Simulation summary

formula & symmetry & system & theory & remark & result & measured \\
\hline
B1 HfC & - & - & PBEsol & - & enthalpy of formation -1.03 eV atom⁻¹ & formation enthalpy -55 kcal/mol (cubic face-centered) \\
ordered Hf$_{0.5}$Zr$_{0.5}$Mo$_2$N$_3$ & P3m1, #156 & +0.8% (0001) biaxial strain & PBE & - & out-of-plane strain normal to (0001) -0.429 % & - \\
ordered Sn$_{0.5}$GeSi$_{1.5}$N$_4$ & Pm, #6 & uniaxial strain ε = -3% along [100] & HSE06@PBE & - & computed bandgap 3.95 eV & - \\
SiO$_2$ & Pna2$_1$, #33 & under biaxial strain of +3% in the (001) plane, other dimensions fixed & HSE06@PBE & - & computed bandgap 7.21 eV & unstrained SiO2 (amorphous, fused silica): band gap 9.0 eV (298 K) \\
NbCo$_2$Al & P4/mmm, #123 & - & PW91 & - & DOS within ~0.2 eV of E$_F$ 0.884 states/eV per atom; ⟨v$_F$⟩ 2.452 10⁵ m/s & - \\
ordered Sn$_{0.5}$Ge$_{0.5}$Si$_2$N$_4$ & Pm, #6 & -1.5% (001) biaxial strain & PBE & - & average electron effective mass 0.48 m₀ & - \\
MgFeO$_2$ & C2/m, #12 & - & MACE-MPA-0 (machine-learned potential) & not the ground state & volume per atom 10.4 A^3/atom & - \\
NbW6MoPt4 & Pm & +2% biaxial strain in the (010) plane & LAK & - & DOS within ~0.4 eV of E$_F$ 0.616 states/eV per atom & - \\
AgCuCl$_2$ & R3m, #160 & external pressure of 1.5 GPa & PBE & - & a 3.859 Å; cell parameter along the c axis 20.76 Å; density 4.507 g cm⁻³; average distance from each atom to its closest neighbor 2.360 Å & - \\
Ba$_3$PbF$_8$ & Pm-3m, #221 & - & BLYP & - & computed bandgap 5.43 eV & - \\
FeNiB$_2$ & Amm2, #38 & uniaxial strain ε = +2.4% along [010] & PET-OMat-S (machine-learned potential) & - & energy relative to the unstrained structure 3.655 meV per atom; uniaxial stress (+ tensile, − compressive) 6.085 GPa & - \\
hexagonal NiS & - & +1% (0001) biaxial strain & PBE & - & DOS within ~0.2 eV of E$_F$ 0.635 states/eV per atom; ⟨v$_F$⟩ 3.599 10⁵ m/s & - \\
PdSeS & Pca21 & -1.5% biaxial strain in the (010) plane & rev-vdW-DF2 & doubtful & energy relative to the unstrained structure 3.408 meV per atom & - \\
Ge$_2$WCrTe$_6$ & - & 2D sheet, +1.2% equibiaxial in-plane strain & PBEsol & doubtful & net magnetization 0.49 Bohr magnetons per atom & - \\
rh-In$_2$O$_3$ & - & -0.8% (0001) biaxial strain & PBEsol & - & a 5.474 Å; cell parameter along the c axis 14.68 Å; density 7.262 g cm⁻³; average distance from each atom to its closest neighbor 2.126 Å; shortest O nearest-neighbour distance 2.126 Å; longest O–neighbour distance in the first coordination sphere 2.254 Å & unstrained In2O3 (corundum type, R-3c): a = 5.49, c = 14.52 Å; unstrained In2O3 (rhombohedral, R-3c): density 7.31 g/cm³ (calculated from the unit cell) \\
SnZnSe$_2$ & - & 2D sheet & LDA & - & hole effective mass (harmonic mean over directions) 0.765 m₀ & - \\
Pd & - & - & EAM (force field) & - & shear modulus (VRH average) 49.35 GPa; Hill-averaged Young's modulus 136.5 GPa; C$_{11}$ 232.7 GPa; C$_{12}$ 175.7 GPa; C$_{44}$ 71.25 GPa; ν (Hill average) 0.383 & shear modulus 50 GPa (fcc, 298 K, annealed), Young's modulus 117 GPa (99.5% purity), C11 227 GPa (cubic, single crystal, 298 K, adiabatic), C12 176.1 GPa (0 K, adiabatic), C44 72 GPa (fcc, 300 K), Poisson's ratio 0.39 (fcc) \\
PbGeSiO$_6$ & P2, #3 & - & r2SCAN & - & hole effective mass (harmonic mean over directions) 2.929 m₀ & - \\
TiTaN$_2$ & P-6m2, #187 & external pressure of 4 GPa & optB88-vdW & - & DOS within ~0.2 eV of E$_F$ 0.441 states/eV per atom; ⟨v$_F$⟩ 3.773 10⁵ m/s & - \\
Bi1 O6 Sc2 Ti1 & R3 & - & CHGNet 0.3.0 (machine-learned potential) & - & volume per atom 12.7 A^3/atom & - \\
Co$_2$TiAg & Pmm2, #25 & using the Co$_2$NiAg cell parameters & r2SCAN & - & DOS within ~0.2 eV of E$_F$ 0.821 states/eV per atom; ⟨v$_F$⟩ 2.703 10⁵ m/s; spin polarization near the Fermi level -30.89 %; largest on-site spin moment 1.610 μB & - \\
Tl$_2$Te$_5$ & I4/m, #87 & +1.6% (110) biaxial strain & PBE & - & volume per atom 38.7 A^3/atom & - \\
Ho$_4$Co$_3$Ga$_{16}$ & P4/mmm, #123 & - & PBE & - & a 6.017 Å; cell parameter along the c axis 11.09 Å & - \\
VPBr & - & 2D sheet & LDA & - & DOS within ~0.2 eV of E$_F$ 1.031 states/eV per atom & - \\
CSn2N4 & Pm & - & HSE06@PBE & - & computed bandgap 0.78 eV & - \\
Ba$_2$TiO$_4$ & I4/mmm, #139 & - & PW91 & - & volume per atom 15.6 A^3/atom & Ba2TiO4 (P21/c): volume 17.61 Å³/atom (diffraction) \\
MnP-type FeP & - & under biaxial strain of -3% in the (010) plane, other dimensions fixed & PBE & doubtful & DOS within ~0.2 eV of E$_F$ 0.328 states/eV per atom; energy relative to the unstrained structure 37.52 meV per atom & - \\
NbTa & R-3m & - & PBEsol & - & density 12.64 g cm⁻³; average distance from each atom to its closest neighbor 2.816 Å; a 3.087 Å; cell parameter along the c axis 13.09 Å; average Ta-site bond length (6 nearest neighbors) 2.816 Å & - \\
Cd$_2$Bi & Fd-3m, #227 & - & PET-OMat-S (machine-learned potential) & - & enthalpy of formation 0.12 eV atom⁻¹ & - \\
SrSi2 & P4332 & - & PET-OMat-S (machine-learned potential) & - & volume per atom 23.5 A^3/atom & volume 23.04 Å³/atom (diffraction) \\
CdMnZnS$_3$ & Imm2, #44 & +0.75% (001) biaxial strain & PBEsol & - & computed bandgap 1.36 eV & - \\
CuRuRhNiAl$_4$ & Pmm2, #25 & +0.75% shear, axes [100] and [010] & LDA & - & DOS within ~0.2 eV of E$_F$ 0.462 states/eV per atom & - \\